DFT results

Calculations on WC-type niobium mononitride (-3% uniaxial strain parallel to [11$\bar{2}$0]) with r2SCAN yield a unit-cell parameter a of 2.952 Å, a lattice constant c of 2.887 Å, a crystal density of 8.319 g cm⁻³, a mean nearest-neighbor separation of 2.211 Å, a minimum first-shell distance around Nb of 2.211 Å and a d$_{max}$ from Nb to its first coordination shell of 2.240 Å. In the lab, unstrained NbN (WC type, P-6m2) shows a = 2.95, c = 2.772 Å (N-deficient, NbN0.80-NbN0.90). In the lab, unstrained NbN (phase not stated) shows a density of 8.4 g/cm³ (298 K). Calculations on Ga$_3$P$_2$Sb in #119 with r2SCAN yield a unit-cell parameter a of 4.014 Å, a lattice constant c of 17.03 Å, a crystal density of 4.755 g cm⁻³, a mean nearest-neighbor separation of 2.430 Å, a minimum first-shell distance around Sb of 2.585 Å and a d$_{max}$ from Sb to its first coordination shell of 2.585 Å. Calculations on YScIn$_2$N$_4$ in #160 with PBEsol yield a unit-cell parameter a of 3.313 Å, a lattice constant c of 31.92 Å, a crystal density of 6.887 g cm⁻³, a mean nearest-neighbor separation of 2.309 Å, a minimum first-shell distance around Sc of 2.251 Å and a d$_{max}$ from Sc to its first coordination shell of 2.308 Å. With r2SCAN, we obtain for K$_2$MgH$_3$F in #71 ((001) biaxial strain, ε = +1%) a unit-cell parameter a of 4.022 Å, a b-axis lattice constant of 4.099 Å, a lattice constant c of 13.36 Å, a crystal density of 1.878 g cm⁻³, a mean nearest-neighbor separation of 2.222 Å and a minimum first-shell distance around K of 2.769 Å. With r2SCAN, we obtain for Nb$_3$WO$_8$ in #221 a unit-cell parameter a of 4.955 Å, a crystal density of 8.062 g cm⁻³, a mean nearest-neighbor separation of 2.118 Å, a minimum first-shell distance around W of 2.104 Å and a d$_{max}$ from W to its first coordination shell of 2.104 Å. Calculations on LaPdZnGe$_2$ in #119 with r2SCAN yield a unit-cell parameter a of 4.266 Å, a lattice constant c of 10.63 Å, a crystal density of 7.829 g cm⁻³, a mean nearest-neighbor separation of 2.683 Å, a minimum first-shell distance around La of 3.269 Å and a d$_{max}$ from La to its first coordination shell of 3.407 Å. Calculations on TaW$_2$Mo$_5$ in #139 with r2SCAN yield a unit-cell parameter a of 4.481 Å, a lattice constant c of 12.71 Å, a crystal density of 13.38 g cm⁻³ and a mean nearest-neighbor separation of 2.737 Å. Calculations on Sc6CoNi3Zn2 in I4mm (-0.8% biaxial strain in the (001) plane) with r2SCAN yield a unit-cell parameter a of 4.468 Å, a lattice constant c of 19.52 Å, a crystal density of 5.415 g cm⁻³, a mean nearest-neighbor separation of 2.734 Å, a minimum first-shell distance around Zn of 2.853 Å and a d$_{max}$ from Zn to its first coordination shell of 3.340 Å. Calculations on alpha-quartz germanium oxide in #152 with HSE06 yield a unit-cell parameter a of 5.065 Å, a lattice constant c of 5.700 Å, a crystal density of 4.117 g cm⁻³, a mean nearest-neighbor separation of 1.739 Å and a mean interatomic distance between oxygen and its 2 nearest neighbouring atoms of 1.741 Å. Measurements on it find a = 4.987, c = 5.652 Å (α-quartz type, 299 K) and a density of 4.228 g/cm³ (α-quartz type, 298 K). With r2SCAN+D3(BJ), we obtain for Hf2ZrSeTe5 in P3m1 (at 2 GPa) a unit-cell parameter a of 3.881 Å, a lattice constant c of 19.34 Å, a crystal density of 7.665 g cm⁻³, a mean nearest-neighbor separation of 2.822 Å, a minimum first-shell distance around Se of 2.667 Å and a d$_{max}$ from Se to its first coordination shell of 2.667 Å. With r2SCAN+rVV10, we obtain for TlNbOBr4 in C2 (at 3 GPa) a unit-cell parameter a of 12.37 Å, a b-axis lattice constant of 3.906 Å, a lattice constant c of 7.446 Å, a crystal density of 6.146 g cm⁻³, a mean nearest-neighbor separation of 2.421 Å and a minimum first-shell distance around Nb of 1.781 Å. As measured, TlNbOBr4 (C2) has a = 13.049, b = 4.027, c = 7.706 Å (crystal structure determination, on the paper's own axes). Calculations on PbCd$_2$SeTe$_2$ in #8 (-1.5% uniaxial strain parallel to [010]) with r2SCAN yield a unit-cell parameter a of 15.47 Å, a b-axis lattice constant of 4.471 Å, a lattice constant c of 6.700 Å, a crystal density of 5.860 g cm⁻³, a mean nearest-neighbor separation of 2.779 Å and a minimum first-shell distance around Te of 2.834 Å. With r2SCAN, we obtain for WPt$_2$ in #71 ((001) biaxial strain, ε = +2%) a unit-cell parameter a of 2.826 Å, a b-axis lattice constant of 4.037 Å, a lattice constant c of 8.192 Å, a crystal density of 20.40 g cm⁻³, a mean nearest-neighbor separation of 2.711 Å and a minimum first-shell distance around Pt of 2.692 Å. Calculations on NaLiAgSb in #216 with PBEsol yield a unit-cell parameter a of 6.784 Å, a crystal density of 5.521 g cm⁻³ and a mean nearest-neighbor separation of 2.938 Å. Calculations on Al$_3$Ga$_2$Sb$_2$As$_3$ in #8 ((001) biaxial strain, ε = -1%) with HSE06 yield a unit-cell parameter a of 13.63 Å, a b-axis lattice constant of 4.112 Å, a lattice constant c of 10.16 Å, a crystal density of 4.587 g cm⁻³, a mean nearest-neighbor separation of 2.489 Å and a minimum first-shell distance around Ga of 2.446 Å. With r2SCAN, we obtain for CsCl-type PdCu a unit-cell parameter a of 2.980 Å, a crystal density of 10.67 g cm⁻³ and a mean nearest-neighbor separation of 2.581 Å. In experiments on it, a = 2.988 Å (CsCl type). Calculations on Rh3Pd3Zn3InGa2 in Cmm2 with r2SCAN yield a unit-cell parameter a of 4.372 Å, a b-axis lattice constant of 13.12 Å, a lattice constant c of 5.973 Å, a crystal density of 10.45 g cm⁻³, a mean nearest-neighbor separation of 2.595 Å and a minimum first-shell distance around Ga of 2.556 Å. With r2SCAN, we obtain for Ca$_4$H$_6$BrCl in #12 ((010) biaxial strain, ε = +1.5%) a unit-cell parameter a of 15.23 Å, a b-axis lattice constant of 3.829 Å, a lattice constant c of 6.808 Å, a crystal density of 2.633 g cm⁻³, a mean nearest-neighbor separation of 2.410 Å and a minimum first-shell distance around Ca of 2.231 Å. Calculations on Y$_2$AuGe in #38 with r2SCAN yield a unit-cell parameter a of 4.272 Å, a b-axis lattice constant of 4.092 Å, a lattice constant c of 10.87 Å, a crystal density of 7.819 g cm⁻³ and a mean nearest-neighbor separation of 2.915 Å. Calculations on PbCaO$_2$ in #62 (at 8 gigapascals) with r2SCAN yield a unit-cell parameter a of 5.679 Å, a b-axis lattice constant of 3.617 Å, a lattice constant c of 12.06 Å, a crystal density of 7.491 g cm⁻³, a mean nearest-neighbor separation of 2.232 Å and an average of the 5 shortest interatomic distances from the Ca site of 2.271 Å. With r2SCAN, we obtain for V$_4$Cr in #166 (at 12 gigapascals) a unit-cell parameter a of 4.079 Å, a lattice constant c of 12.65 Å, a crystal density of 6.988 g cm⁻³, a mean nearest-neighbor separation of 2.471 Å and an average of the 8 shortest interatomic distances from the Cr site of 2.481 Å. With HSE06, we obtain for ordered Hg$_{0.5}$Mg$_{0.5}$Se in #26 ((001) biaxial strain, ε = +2.4%) a unit-cell parameter a of 4.412 Å, a b-axis lattice constant of 7.567 Å, a lattice constant c of 6.867 Å, a crystal density of 5.546 g cm⁻³, a mean nearest-neighbor separation of 2.621 Å and a minimum first-shell distance around Hg of 2.686 Å. With PBEsol, we obtain for Ti$_4$Cr in #87 ((001) biaxial strain, ε = -1.5%) a unit-cell parameter a of 6.978 Å, a lattice constant c of 3.104 Å, a crystal density of 5.350 g cm⁻³, a mean nearest-neighbor separation of 2.546 Å, a minimum first-shell distance around Cr of 2.546 Å and a d$_{max}$ from Cr to its first coordination shell of 2.546 Å. Calculations on ε-Ti2N in P42/mnm with r2SCAN yield a unit-cell parameter a of 4.935 Å, a lattice constant c of 3.023 Å, a crystal density of 4.951 g cm⁻³, a mean nearest-neighbor separation of 2.072 Å, a minimum first-shell distance around Ti of 2.072 Å and a d$_{max}$ from Ti to its first coordination shell of 2.073 Å. When it is measured, a = 4.945, c = 3.034 Å (database) and the density is 4.91 g/cm³ (X-ray density).